At the GGA-PBEsol level, Ti$_{4}$In (space group Immm) shows a volume of 17.5 Å3/atom.
According to SG4, NaRhS$_{2}$ (space group P-3m1) has a lowest optical phonon frequency at Γ (imaginary shown as negative) of 124.2 cm^-1.
At the HSE06 level, PtNiSi (space group P4$_{2}$/mmc) shows a calculated band gap of 0.00 eV. In the lab, PtNiSi (P-62m) shows a band gap of 0 eV (metallic, no gap).
According to HSE06, ZnCdGa$_{4}$O$_{8}$ (space group C2/m) (under +1.2% shear between [001] and [010]) has a calculated band gap of 2.72 eV.
At the r²SCAN+SOC level, Ti$_{3}$Mo$_{2}$ (space group R-3m) shows a mean density of states in a window of roughly ±0.2 eV centred on E$_{F}$ of 1.179 states/eV per atom.
At the r²SCAN+D3(BJ) level, zirconium triselenide (space group P2$_{1}$/m) (under biaxial strain of -3% in the (001) plane) shows a distance from zirconium to the furthest atom in its first coordination sphere of 2.820 angstrom and a perpendicular strain ε$_{⊥}$ along the (001) normal of 1.516 %.
At the r²SCAN level, MgHgSi$_{2}$As$_{4}$ (space group I-4) shows a formation energy per atom of -0.24 eV per atom.
At the HSE03 level, Mg$_{3}$ZnCd$_{2}$Cl$_{6}$ (space group C2/m) shows a calculated band gap of 0.43 eV.
According to optB86b-vdW, Pd$_{4}$Mo (space group R-3m) (at the lattice parameters of Ta$_{4}$Mo) has a mean density of states in a window of roughly ±0.2 eV centred on E$_{F}$ of 0.938 states/eV per atom.
According to r²SCAN, Ga2AlN3 (space group I-4m2) (+1.6% uniaxial strain along [110]) has a lowest optical phonon frequency at Γ (imaginary shown as negative) of 179.4 cm^-1, a κ$_{l}$,avg (300 K) of 119.6 W/m·K, a lattice thermal conductivity perpendicular to the c axis at 300 K of 138.0 W/m·K and an orientation-averaged phonon thermal conductivity at 300 K for isotopically pure material of 131.0 W/m·K.
At the HSE06 level, AlGe$_{2}$Sb (space group I-42d) shows a lowest optical phonon frequency at Γ (imaginary shown as negative) of 68.17 cm^-1.
According to GGA-PBEsol, Ca$_{2}$AlGaTa$_{2}$O$_{10}$ (space group C2) has a mean electronic dielectric constant ε$_{∞}$ of 4.107 and a long-wavelength index of refraction (isotropic average) of 2.026.
At the MACE-MPA-0 (machine-learned potential) level, Cd$_{2}$Zn$_{2}$S$_{3}$Se (space group Cmm2) shows a volume of 23.9 Å3/atom.
At the r²SCAN+D3(BJ) level, NaLiMgTe$_{2}$ (space group P3m1) shows a formation energy per atom of -1.15 eV per atom.
At the r²SCAN level, SC16 aluminium arsenide (at the lattice parameters of GaAs) shows a lowest optical phonon frequency at Γ (imaginary shown as negative) of 92.90 cm^-1.
At the LDA level, Ag2HgSiTe2Se2 (space group Pc) shows a volume of 27.0 Å3/atom.
At the LDA level, CdAgScTe$_{3}$ (space group P1) shows a calculated band gap of 1.13 eV.
According to r²SCAN, V5Ni (space group Cmmm) (at 4.5 GPa) has a mean density of states in a window of roughly ±0.2 eV centred on E$_{F}$ of 1.144 states/eV per atom.
According to GGA-PBEsol, tetragonal TiHfGa6 (space group P4/mmm, #123) has a volume of 15.9 Å3/atom.
At the optB88-vdW level, Na$_{2}$TiCrTe$_{4}$ (space group P2/m) (remark: doubtful: it includes the strain energy of another functional's geometry) shows a formation energy per atom of -0.66 eV per atom.
At the GGA-PBEsol level, In$_{2}$S$_{2}$Se (space group I4$_{1}$md) shows a formation energy per atom of -0.51 eV per atom.
At the MACE-MPA-0 (machine-learned potential) level, TiVGe (space group I4/mmm) shows a G$_{H}$ of 76.82 GPa, a polycrystalline Young's modulus (Hill) of 197.1 GPa, an elastic stiffness coefficient c$_{11}$ of 212.2 GPa, an elastic stiffness coefficient c$_{12}$ of 150.5 GPa, an elastic stiffness coefficient c$_{13}$ of 86.35 GPa and an elastic stiffness coefficient c$_{33}$ of 290.1 GPa.
According to r²SCAN, Ta$_{4}$CoSi (space group I422) (under uniaxial strain of +1.6% in the [110] direction) has a volume of 15.8 Å3/atom.
According to GGA-PBEsol, Sr$_{5}$Ga (space group P4/mmm) (remark: without LO-TO splitting) has a highest-frequency Γ mode without LO–TO splitting of 113 cm^-1.
According to r²SCAN, Nb2WMo (space group P4mm) has a basal-plane ρ$_{e}$-ph at 300 K of 4.779 micro-ohm cm, a phonon-limited electrical resistivity ρ$_{c}$ at 300 K of 5.416 micro-ohm cm, a total EPC strength λ of 0.276 and an electron mean free path λ (300 K) of 15.29 nm.
According to HSE06+D3(BJ), POF (space group P1) has a calculated band gap of 5.72 eV.
At the r²SCAN level, NbIrPb (space group F-43m) shows a density of 13.13 g/cm3, an average nearest-neighbor distance of 2.725 angstrom, a unit-cell edge length a of 6.292 angstrom and a mean distance d$_{avg}$ of the 4 nearest atoms from the Pb site of 2.725 angstrom.
At the LDA level, ZnAl2O4 spinel (space group Fd-3m) shows a volume of 9.2 Å3/atom. Experimentally, ZnAl2O4 (Fd-3m) has a volume of 9.44 Å³/atom (diffraction).
At the MACE-MPA-0 (machine-learned potential) level, MnFe$_{2}$Co$_{3}$ (space group P4/mmm) (under biaxial strain of -1.2% in the (110) plane) shows a lowest optical phonon frequency at Γ (imaginary shown as negative) of 142.7 cm^-1.
According to LDA, chalcopyrite ZnGeAs2 (space group I-42d) has a volume of 21.7 Å3/atom. When it is measured, the volume is 22.40 Å³/atom (diffraction).
According to GGA-PBEsol, ScCuSSe (space group C2/m) has an elastic Debye temperature θ$_{D}$ of 333.0 K.
At the optPBE-vdW level, Ta2O5 (space group Cmmm) (at 3 GPa) (remark: without LO-TO splitting) shows a highest-frequency Γ mode without LO–TO splitting of 857 cm^-1.